## ordered Hf₀.₅Zr₀.₅O₂ (space group P4̄m2), ε_biax = -0.8% in the (001) plane
GGA-PBEsol results
static dielectric constant: 44.6
experiment: Hf0.5Zr0.5O2 (alloy): static permittivity = 61 (10 nm film, 1 kHz, zero bias, oxygen-deficient (0.1 s ozone dose), mixed orthorhombic/tetragonal, small-signal capacitance)

## ordered Sc₀.₈Al₀.₂N (space group C2/m)
MACE-MPA-0 (machine-learned potential) results
atomic volume: 10.9 Å^3/atom

## ordered In₀.₅Al₁.₅O₃ (space group R3)
GGA-PBE results
computed electronic band gap: 3.78 eV

## NbLi₄O₄ (space group I4/m)
GGA-PBEsol results
lattice parameter a: 7.629 angstrom
c: 3.265 angstrom
mass density: 3.228 g cm⁻³
⟨dNN⟩: 1.925 angstrom
shortest Nb–X distance (X in the first shell): 1.935 angstrom
longest Nb–neighbour distance in the first coordination sphere: 1.935 angstrom

## rutile TiO₂ (space group P4₂/mnm)
PET-MAD-S 1.6 (machine-learned potential) results
shear modulus (VRH average): 118.0 GPa
isotropic Young's modulus in the Voigt–Reuss–Hill (VRH) scheme: 299.6 GPa
elastic stiffness coefficient c11: 278.9 GPa
elastic stiffness coefficient c12: 173.8 GPa
elastic stiffness coefficient c13: 151.0 GPa
elastic stiffness coefficient c33: 477.7 GPa
experiment: shear modulus = 111 GPa (rutile), Young's modulus = 282 GPa (rutile, polycrystal, 298 K), C11 = 269 GPa (rutile, 298 K), C12 = 176 GPa (rutile, single crystal, 293 K), C13 = 149 GPa (rutile, single crystal, 293 K), C33 = 484 GPa (rutile, single crystal, 293 K)

## SnZrPb₂O₆ (space group P4mm)
GGA-PBEsol results
computed minimum direct band gap: 2.594 eV

## ordered Ga₀.₅Al₀.₅P (space group R3m), ε_biax = -3% in the (0001) plane
GGA-PBE results
remark: doubtful
static dielectric constant: 13.0

## Fe2CoNi (space group P2/m)
GGA-PBEsol results
ΔEf: 0.04 eV atom⁻¹

## In₂GaNAs₂ (space group I4̄m2)
GGA-PBE results
min. optical phonon freq. at Γ (imag. as negative): 51.70 1/cm

## L12 Au₃Pt
rev-vdW-DF2 results
atomic volume: 16.9 Å^3/atom

## VBiO₄ (space group P4/nbm), +0.8% strain applied along the [100] axis
r²SCAN results
atomic volume: 12.6 Å^3/atom
experiment: unstrained VBiO4 (Pbcn): volume = 13.51 Å³/atom (diffraction)

## Ga2Al3As4P (space group R3m)
GGA-PBE results
ΔEf: -0.44 eV atom⁻¹

## C3Si (space group P-4m2)
LDA results
atomic volume: 7.9 Å^3/atom

## Sc2TaVO8 (space group I-4), -3% biaxial strain in the (001) plane
r²SCAN results
atomic volume: 10.3 Å^3/atom

## ZnHg₆SeTe₆ (space group R3m), (0001) plane strained biaxially by +2%, remaining dimensions unchanged
GGA-PBE results
⟨dNN⟩: 2.833 angstrom
shortest Te–X distance (X in the first shell): 2.698 angstrom
longest Te–neighbour distance in the first coordination sphere: 2.909 angstrom

## VCdO₂Se (space group P4/mmm)
GGA-PBEsol results
ΔEf: -1.35 eV atom⁻¹